DFT results

- AlInO3 (aluminum indium oxide) [P63/mmc], (10-10) face, 8.5 Å film: PBE IP 5.71 eV
- bcc gold: PBE average DOS within approximately ±0.4 eV of the Fermi level 0.285 states/eV per atom, elastic modulus C11 130.2 GPa, elastic modulus C12 139.6 GPa, elastic modulus C44 53.90 GPa
- ordered GaTa0.75Nb0.25O4 [I-42m]: r²SCAN average volume per atom 12.1 Å³/atom
- TiTaSi4 (titanium tantalum silicide) [F222]: PBEsol unit-cell edge length a 4.778 Å, b 8.252 Å, unit cell dimension c 8.562 Å, calculated density 6.712 g cm⁻³, mean nearest-neighbour (NN) spacing 2.530 Å, shortest interatomic distance 2.513 Å
- KAlTe2 (potassium aluminum telluride) [I4/mcm], (101) face, 8.0 Å film: HSE06@PBE calculated energy gap 2.75 eV
- MAX-phase Mo2GaC: PBEsol unit-cell edge length a 3.032 Å, unit cell dimension c 13.06 Å; vs experiment: a = 3.01, c = 13.18 Å (powder)
- KNa2AsO4(100) slab [I-42m], 8.6 Å film: r²SCAN surface energy 0.63 J/m^2
- ZrWS2 (zirconium tungsten sulfide) [Pmm2], Se_S center (next to 4 W and 2 Zr), 25% Se: PBE average DOS within approximately ±0.4 eV of the Fermi level 0.607 states/eV per atom
- ordered Sn0.5Si1.5GeC [P3m1], V_Ge⁰ center (site 1 of 2), 32-atom cell, from the pure elements: PET-OMAD-S (machine-learned potential) E_form 1.63 eV
- alpha-titanium(0001) slab, 18.6 Å film: SCAN calculated energy gap 0.00 eV; vs experiment: bulk Ti (P63/mmc): band gap = 0 eV (a metal, no gap)
- FeNiB2 [Pmn21], (010) surface, 15.2 Å film: LDA (remark: doubtful) surface energy 3.01 J/m^2
- CoNiGeSi(100) slab [P21], 4.5 Å film: r²SCAN (remark: doubtful: it includes the strain energy of another functional's geometry) surface energy 1.04 J/m^2
- GaAl2Sb3 (gallium aluminum antimonide) [P3m1], (11-20) face, 8.7 Å film: PBEsol IP 4.77 eV
- AlB2-type TaB2 [P6/mmm]: PBE average volume per atom 9.2 Å³/atom; vs experiment: volume = 8.93 Å³/atom (diffraction)
- rutile manganese(II) fluoride(001) slab [P42/mnm], 9.9 Å film: WC (remark: not the ground state) IP 4.18 eV
- Cs2Ni3Se4 [Fmmm]: HSEsol calculated smallest valence-to-conduction band gap at the same k-point 2.268 eV
- rock-salt potassium fluoride(110) slab, 3.8 Å film: HSE06@PBE calculated smallest valence-to-conduction band gap at the same k-point 6.785 eV; vs experiment: bulk KF (rocksalt, Fm-3m): band gap = 10.7 eV
- ordered Ga0.5Al0.5P0.5Sb0.5(11-20) slab [P3m1], 4.1 Å film: r²SCAN EA 3.85 eV
- InGaBi2 [R-3m]: r²SCAN average DOS within approximately ±0.4 eV of the Fermi level 0.539 states/eV per atom
- intermetallic CuAl3(10-10) slab [P-3m1], 4.8 Å film: WC (remark: doubtful) average DOS within approximately ±0.2 eV of the Fermi level 0.210 states/eV per atom
- AgBiO2 [R-3m]: PBEsol highest Gamma-point phonon wavenumber of the calculated cell 550.5 cm-1
- B13C2 [R-3m], V_B⁰ center (next to 2 C), 30-atom cell: rSCAN average DOS within approximately ±0.4 eV of the Fermi level 0.131 states/eV per atom
- Cs3BrI2(100) slab [Cmmm], 12.6 Å film: PBE+D3(BJ) EA 1.38 eV
- Nb2W2Se5Te3 [P3m1]: r2SCAN+rVV10 (remark: doubtful) average DOS within approximately ±0.4 eV of the Fermi level 0.410 states/eV per atom